At the PBEsol level, the (100) face of Ni₈PtCo₄ [C2/m, monoclinic] (slab thickness = 11.7 Å) shows a calculated band gap of 0.00 eV.
According to HSE06, the (010) face of V₅Nb₃ [Cmmm, orthorhombic] (slab thickness = 11.1 Å) has a calculated band gap of 0.00 eV.
At the HSE06 level, a (11-20) slab of AlInSc (thickness of about 14 Å, with substitution of the outermost Al by Ga) shows a calculated band gap of 0.00 eV.
According to PBEsol, the (110) surface of rock-salt ScSe [Fm-3m] (9.5 Å film) has a calculated band gap of 0.00 eV.
At the HSE06 level, the (110) face of PdMoTiZr [F-43m, cubic] (slab thickness = 4.5 Å) shows a calculated band gap of 0.00 eV.
According to HSE06, the (11-20) face of Cd₂Mg₂S₃Te [R3m, rhombohedral] (slab thickness = 4.2 Å) has a calculated band gap of 3.39 eV.
According to r2SCAN, the (010) face of Ir₅Fe [Cm, monoclinic] (slab thickness = 4.1 Å) has a calculated band gap of 0.00 eV.
According to HSE06, Sr4InAu3N4 [I4mm] has a calculated band gap of 0.00 eV.
At the r²SCAN+rVV10+SOC level, La₄SrSe₅ [I4/mmm, tetragonal] shows a calculated band gap of 0.00 eV.
At the TASK level, TaZrHfS₆ [Cm, monoclinic] shows a calculated band gap of 0.00 eV.
At the HSE06 level, the (010) surface of RbTlAu2I4 [I222] (4.3 Å film) shows a calculated band gap of 3.73 eV.
At the r2SCAN level, the (100) surface of V4NiGa [Cmmm] (3.9 Å film) shows a calculated band gap of 0.00 eV.
According to HSE06, CoSeS [P2₁3, cubic] has a calculated band gap of 0.00 eV.
According to r2SCAN, the (110) surface of Au5AgZn4 [P4/mmm] (8.6 Å film) has a calculated band gap of 0.00 eV.
According to PBEsol, the (101) surface of ScV2Ga4 [I4/mmm] (12.0 Å film) has a calculated band gap of 0.00 eV.
According to LDA, the (110) face of NiRh₃ [Pmmm, orthorhombic] (slab thickness = 6.5 Å) has a calculated band gap of 0.00 eV.
At the HSE06 level, the (010) face of In₃BiS₆ [P2₁/m, monoclinic] (slab thickness = 3.9 Å) shows a calculated band gap of 2.84 eV.
According to HSE06, Ca₄PbBa₃Te₈ [I4/mmm, tetragonal] has a calculated band gap of 2.49 eV.
At the HSE06 level, the (110) face of Rh₅Ir₃ [P4/mmm, tetragonal] (slab thickness = 3.8 Å) shows a calculated band gap of 0.00 eV.
According to rev-vdW-DF2, ZnAuZr₂ [P4/mmm, tetragonal] has a calculated band gap of 0.00 eV.
According to PBEsol, perovskite GaLuO₃ has a calculated band gap of 3.89 eV.
Experimentally, bulk BaCrO4 (Pnma) has a band gap of 2.63 eV (powder, UV-visible diffuse reflectance). At the r²SCAN+rVV10 level, the (100) face of barium chromate(VI) (BaCrO₄) [Cmcm, orthorhombic] (slab thickness = 7.7 Å) shows a calculated band gap of 3.14 eV.
According to PBEsol, the (010) surface of CdGePAs [Cc] (16.5 Å film) has a calculated band gap of 0.67 eV.
According to HSE06, CdZn₅S₂SeTe₃ [Cm, monoclinic] has a calculated band gap of 1.80 eV.
According to r²SCAN+rVV10, the (001) face of Pb₂HgBr₄ [C2/m, monoclinic] (slab thickness = 7.2 Å) has a calculated band gap of 1.75 eV.
At the HSE06 level, the (101) face of CrW₂ [I4/mmm, tetragonal] (slab thickness = 11.6 Å) shows a calculated band gap of 0.00 eV.
At the HSE06 level, the (110) face of Ni₂PtCo₂ [I4/mmm, tetragonal] (slab thickness = 7.3 Å) shows a calculated band gap of 0.00 eV.
According to HSE06+D3(BJ), Ta₄Se₉S₃ [Pm, monoclinic] has a calculated band gap of 0.00 eV.
At the HSE06 level, RhHf₅Sb₂ [I4/mcm, tetragonal] shows a calculated band gap of 0.00 eV.
At the HSE03 level, RuTiSr₂O₆ [Fm-3m, cubic] shows a calculated band gap of 0.00 eV.
At the HSE06 level, the (100) face of Hg₂Cd₂MgSe₅ [I-4m2, tetragonal] (slab thickness = 8.6 Å) shows a calculated band gap of 1.76 eV.
At the rVV10 level, a freestanding sheet of Bi₄Sb₂S₂Te₇ [P1, triclinic] (thickness 1 layer) shows a calculated band gap of 0.75 eV.